{"formula": "half-Heusler SnAuY", "xc": "DFT (PBEsol)", "cell volume per atom [Å3/atom]": 24.4, "lab value": "SnAuY (P63mc): volume 22.87 Å³/atom (diffraction)"}
{"formula": "Sn3Cd3Mg2O8", "sg": "C2", "xc": "DFT (r2SCAN)", "unit cell dimension a [Å]": 7.124, "length of lattice vector b [Å]": 8.275, "length of lattice vector c [Å]": 8.058, "ρ [g/cm^3]": 6.082, "average nearest-neighbor distance ⟨dNN⟩ [Å]": 2.062, "β (conventional cell) [°]": 90.21}
{"formula": "Mg4SeTe3", "sg": "R3m", "xc": "TPSS", "electron band mass [m_e]": 0.22}
{"formula": "Sr3HfVO7", "sg": "I4mm", "xc": "DFT (PBE)", "cell volume per atom [Å3/atom]": 13.9}
{"formula": "NbWS3Te", "sg": "P-6m2", "xc": "PBE+D3(BJ)", "enthalpy of formation [eV per atom]": -0.83}
{"formula": "ZnCdMgO3", "sg": "Cm", "case": "[001] axis strained by +3%, remaining dimensions unchanged", "xc": "DFT (LDA)", "elastic strain energy [meV atom⁻¹]": 5.310, "uniaxial stress (tension positive) [GPa]": 4.363}
{"formula": "SnPbCs2Cl6", "sg": "P4/mmm", "xc": "PW91", "electron band mass [m_e]": 0.25}
{"formula": "WTi2Ge6", "sg": "C222", "case": "-3% equibiaxial strain in (001)", "xc": "DFT (r2SCAN)", "longest W–neighbour distance in the first coordination sphere [Å]": 2.744, "(001) out-of-plane strain [%]": 0.958}
{"formula": "Ba3ZrRu2O9", "sg": "P-3m1", "xc": "DFT (PBE)", "remark": "doubtful", "maximum local spin moment [μ_B]": 1.069}
{"formula": "AlSc4N5", "sg": "I4/mmm", "case": "[100] axis strained by +2%, remaining dimensions unchanged", "xc": "SevenNet-l3i5+D3(BJ) (machine-learned potential)", "elastic strain energy [meV atom⁻¹]": 5.424, "uniaxial stress (tension positive) [GPa]": 7.931}
{"formula": "hexagonal CdTe", "case": "-3% equibiaxial strain in (0001)", "xc": "DFT (LDA)", "calculated band-gap energy [eV]": 0.66, "lab value": "CdTe (P63mc): band gap 1.47 eV (film, UV-Vis absorption)"}
{"formula": "21R-SiC", "case": "+4.5% uniaxial deformation along [1-100]", "xc": "DFT (PBEsol)", "unit cell dimension a [Å]": 3.179, "length of lattice vector c [Å]": 52.68, "ρ [g/cm^3]": 3.115, "average nearest-neighbor distance ⟨dNN⟩ [Å]": 1.893, "shortest Si–neighbor distance in the first coordination shell [Å]": 1.891, "longest Si–neighbour distance in the first coordination sphere [Å]": 1.940, "lab value": "unstrained SiC (21R, R3m): a = 3.08, c = 52.89 Å; unstrained SiC (phase not stated): density 3.2 g/cm³ (fiber)"}
{"formula": "Ni8PtCo3", "sg": "C2/m", "xc": "DFT (PBEsol)", "electronic DOS in a window of about ±0.4 eV centered on the Fermi energy [states/eV per atom]": 1.367, "spin polarization near EF [%]": -68.87, "maximum local spin moment [μ_B]": 1.743}
{"formula": "Sn2TiS3Se3", "case": "two-dimensional structure", "xc": "HSEsol", "remark": "doubtful", "electron affinity χ [eV]": 5.83}
{"formula": "Hg3STe2", "sg": "P3m1", "case": "[0001] axis strained by +1.5%, remaining dimensions unchanged", "xc": "PBE+D3", "remark": "without LO-TO splitting", "highest optical phonon frequency at Γ [cm^-1]": 230}
{"formula": "NbTiSr2O6", "sg": "P4/mmm", "xc": "SevenNet-l3i5 (machine-learned potential)", "Hill shear modulus [GPa]": 81.06, "polycrystalline Young's modulus (Hill) [GPa]": 208.6, "elastic stiffness c11 [GPa]": 308.7, "elastic stiffness c12 [GPa]": 95.08, "elastic stiffness c13 [GPa]": 91.64, "elastic stiffness c33 [GPa]": 294.3}